Calculated properties

| crystal | space group | system | measured | functional | remark | calculated band gap [eV] |
|---|---|---|---|---|---|---|
| trigonal Bi5PSe3Te3 | No. 156 | - | - | HSE06 | doubtful: the step to a band edge, which was taken from another method's bands, may not hold here | 0.0 |
| monoclinic Ta3VO10 | No. 6 | +2% biaxial strain parallel to (001), zero out-of-plane strain | - | GLLB-SC | - | 2.7 |
| 1T-HfSe2 | P-3m1 | at 2 GPa | HfSe2 (P-3m1) at ambient pressure: band gap = 1.1 eV | r2SCAN+SOC | doubtful: the gap is so narrow that the bands may be crossed or inverted | 0.1 |
| monoclinic Au9InSn2 | No. 3 | under biaxial strain of +1.2% in the (001) plane | - | r2SCAN | - | 0.0 |
| cubic RbKTiCl6 | No. 216 | uniaxially strained by +1% along [001], zero transverse strain | - | GW (G₀W₀@PBEsol) | - | 4.7 |
| B1 NaBr | - | under biaxial strain of +3% in the (001) plane | unstrained NaBr (Fm-3m): band gap = 7.4 eV | GW (G₀W₀@PBE) | - | 6.4 |
| monoclinic ordered In0.25Al0.75N | No. 8 | - | - | SCAN | - | 2.9 |
| trigonal In5GaTe2Se4 | No. 156 | under biaxial strain of +3.6% in the (0001) plane | - | HSE06@PBE | doubtful: the gap is so narrow that the bands may be crossed or inverted | 0.1 |
| monoclinic Hg4SSeTe2 | No. 6 | - | - | PBE+D3(BJ) | - | 0.0 |
| cubic Rb2AgInBr6 | No. 225 | under biaxial strain of -2.4% in the (001) plane | - | PBE+D4 | - | 0.0 |
| MoSeTe | - | 2D slab, ΔL/L0 = +2.4% along the in-plane direction orthogonal to a shortest lattice vector, other dimensions clamped | - | HSE06@PBE | - | 1.5 |
| tetragonal NaReS4 | No. 141 | - | - | PBEsol | - | 0.4 |
| GeSb2SeTe3 | - | sheet, -2.4% biaxial strain in its plane | - | PBEsol | - | 0.4 |
| cubic Si3C5 | No. 215 | under biaxial strain of -2.25% in the (001) plane | - | GW (G₀W₀@PBE) | - | 1.9 |
| rhombohedral NaAuClBr | No. 160 | - | - | PBE | doubtful: the gap is so narrow that the bands may be crossed or inverted | 0.1 |
| monoclinic ordered Sn0.2Si0.8 | No. 8 | under biaxial strain of +2.4% in the (001) plane | - | HSEsol | - | 0.6 |
| Ba2PbHf3O9 | P4/mmm | +1.5% biaxial strain in the (110) plane | - | HSE06@PBE | - | 4.6 |
| tetragonal GeSe2 | No. 122 | - | GeSe2 (P21/c): band gap = 2.74 eV (at an unstated temperature) | PBEsol | doubtful: it relaxed to a cell whose proportions differ from the given one's by over 8% | 1.2 |
| trigonal SnPbSSe | No. 156 | - | - | LDA | - | 0.6 |
| orthorhombic AgCuO | No. 67 | [001] axis strained uniaxially by +2% | - | HSE06 | doubtful: the step to a band edge, which was taken from another method's bands, may not hold here | 1.6 |
| tetragonal ZnSnO2 | No. 107 | - | - | PBE+D3(BJ) | - | 1.1 |
| rhombohedral MgGeSn2O6 | No. 146 | - | - | rev-vdW-DF2 | - | 1.9 |
| rhombohedral VBO3 | No. 167 | cell parameters taken from CrBO3 | - | PBEsol | - | 0.0 |
| Sr2TiPbO6 | I4/m | - | - | r2SCANh | - | 2.8 |